Computed values

monoclinic Ca$_2$P$_2$O$_7$ (dicalcium pyrophosphate) [#12] by SCAN+rVV10 -> computed smallest direct gap 6.104 eV
monoclinic ZnCd$_2$C$_3$N$_6$ [#12], at p = 16 GPa by HISS+SOC -> computed smallest direct gap 4.702 eV
triclinic ZnCdAl$_2$Cl$_8$ [#1] by HSE06+D3(BJ) -> computed smallest direct gap 4.372 eV
SnGe3Si6 [R3m], +1.2% biaxial strain in the (0001) plane by HSE06 hybrid DFT -> computed smallest direct gap 0.738 eV, energy relative to the unstrained structure 3.813 meV atom⁻¹, mean in-plane stress σ$_∥$ (positive = tensile) 2.245 GPa
tetragonal MgAg$_2$SiS$_4$ [#111] by r²SCAN+rVV10 -> computed smallest direct gap 1.960 eV
beta-tellurium(VI) oxide, (10$\bar{1}$0)-plane biaxial strain: +0.8% by HSE03 -> computed smallest direct gap 2.578 eV
orthorhombic YTaO$_4$ (yttrium orthotantalate) [#36], cell parameters taken from LaTaO$_4$ by HSE06 hybrid DFT -> computed smallest direct gap 5.298 eV [observed: unstrained YTaO4 (C2/c): band gap = 5.0 eV (transmittance)]
trigonal CsGeSbI$_6$ [#149], at p = 2 GPa by LAK -> computed smallest direct gap 2.385 eV
rhombohedral MgCdZn$_3$S$_5$ [#160], (0001)-plane biaxial strain: +1% by HSE06 hybrid DFT -> computed smallest direct gap 2.896 eV
rhombohedral ordered InSe$_{0.5}$S$_{0.5}$ [#160] by GAM -> computed smallest direct gap 0.893 eV
monoclinic MgZn$_3$S$_2$Te$_2$ [#5], uniaxial strain ε = +1.6% along [100] by HSE06 hybrid DFT -> computed smallest direct gap 2.619 eV, energy relative to the unstrained structure 1.100 meV atom⁻¹, longitudinal stress in uniaxial tension (+) or compression (−) 0.891 GPa
SrPbSe2 [P4/mmm] by HSE06 hybrid DFT -> computed smallest direct gap 1.344 eV
rhombohedral CsKLiSb [#160] by N12-SX -> computed smallest direct gap 0.594 eV
TiSiO4 [C2221] by r²SCAN50+SOC -> computed smallest direct gap 9.535 eV
rhombohedral Ge$_3$Si$_{11}$ [#160], ε = +2.4% along [1$\bar{1}$00], all other strain components zero by GFN1-xTB (tight binding) -> computed smallest direct gap 0.953 eV
tetragonal Sr$_3$Sc$_2$O$_5$Se [#123] by B3PW91 -> computed smallest direct gap 4.659 eV
tetragonal MgSe (magnesium selenide) [#136], +1.12% shear, axes [001] and [110] by DD-r²SCANH -> computed smallest direct gap 4.486 eV [observed: unstrained MgSe (zincblende, F-43m): band gap = 4.0 eV]
rhombohedral In$_2$GaAl$_2$P$_5$ [#160], at p = 1 GPa by B1WC -> computed smallest direct gap 1.973 eV
FrK3Br4 [Cmmm] by HISS+SOC -> computed smallest direct gap 5.522 eV, Hill shear modulus 7.05 GPa, E$_{Hill}$ 18.04 GPa, ν$_H$ 0.279, longitudinal sound velocity v$_l$ (polycrystalline) 2.603 km s⁻¹, speed of sound (shear waves, polycrystal) 1.441 km s⁻¹
rhombohedral MgHg$_3$SeTe$_3$ [#160] by HSE06 hybrid DFT -> computed smallest direct gap 0.704 eV
rhombohedral Y$_2$Sc$_2$AlN$_5$ [#160], uniaxial strain ε = -2% along [1$\bar{1}$00] by EV93 -> computed smallest direct gap 1.102 eV
Na4AgI5 [Immm] by DD-RSH-CAM -> computed smallest direct gap 4.886 eV
cubic HfNb$_2$O$_7$ [#205] by HISS -> computed smallest direct gap 6.114 eV
CN [Pnnm], +1% biaxial strain in the (010) plane by DFT-LDA -> computed smallest direct gap 4.358 eV
tetragonal K$_2$CdSnS$_4$ [#82] by optB88-vdW -> computed smallest direct gap 1.736 eV
orthorhombic GeS$_2$ (germanium(IV) sulfide) [#43], uniaxial strain ε = +0.8% along [010] by HSE12s -> computed smallest direct gap 3.753 eV, energy relative to the unstrained structure 0.321 meV atom⁻¹, longitudinal stress in uniaxial tension (+) or compression (−) 0.467 GPa
rhombohedral ordered Mg$_{0.5}$Zn$_{0.5}$Se [#166] by ωB97X -> computed smallest direct gap 5.838 eV
In2S3 [R-3c], +1% biaxial strain in the (10-10) plane, other dimensions held by HSE06 hybrid DFT -> computed smallest direct gap 1.496 eV, energy relative to the unstrained structure 2.466 meV atom⁻¹, mean in-plane stress σ$_∥$ (positive = tensile) 1.747 GPa [observed: unstrained In2S3 (β, tetragonal, spinel type, I41/amd): smallest direct gap = 2.03 eV]
orthorhombic AgNO$_3$ (silver(I) nitrate) [#18] by RS-DDH -> computed smallest direct gap 4.242 eV
Y3TaS7 [Cmcm] by DFT (PBEsol) -> computed smallest direct gap 0.772 eV
monoclinic In$_2$O$_3$ (indium sesquioxide) [#12] by PBE0 -> computed smallest direct gap 2.937 eV [observed: In2O3 (cubic, Ia-3): band gap = 2.8 eV (direct)]
Mg2Nb2O7 [C2/m] by HISS+SOC -> computed smallest direct gap 6.164 eV, directional harmonic mean hole mass ⟨1/m$_h$*⟩⁻¹ 1.443 m_0